Computed values

## SnSi3(10-10) slab (space group P-3m1, No. 164), 7.0 Å film with H-terminated surfaces
revTPSS results
electron affinity: 3.9 eV

## scandium aluminate (space group R32, No. 155)
DFT-PBE results
remark: doubtful: it includes the strain energy of another functional's geometry
formation energy: -3.2 eV per atom

## Si2CGe(11-20) slab (space group R3m, No. 160), 10.0 Å thick layer
DFT (LDA) results
work function: 4.6 eV

## Ge3Si5 (space group Pm, No. 6), carbon dopant on a germanium site (site 2 of 3), site fraction 1/12
mBJ results
calculated widest gap near the Fermi level: 0.866 eV
calculated gap between filled and empty levels: 0.866 eV

## Co, (110) film, about 8 Å thick, with Ni for the outermost Co
DFT-PBE results
magnetic moment: 1.4 μB per atom

## α-germanium monoselenide, ultrathin sheet, 4 layers thick
DFT (LDA) results
electron affinity: 4.0 eV
measured: GeSe (Pnma): electron affinity = 4.27 eV (ionisation energy less the band gap)

## Ni2GeSi(0 1 0) slab (space group Pmc21, No. 26), 17.2 Å thick layer
revPBE results
density of states within about 0.2 eV of the Fermi level: 0.443 states/eV per atom

## Tl2TiF6 (space group P-3m1), (11-20) surface, 5.9 Å film
PET-MAD-S 1.6 (machine-learned potential) results
surface energy: 0.3 J/m²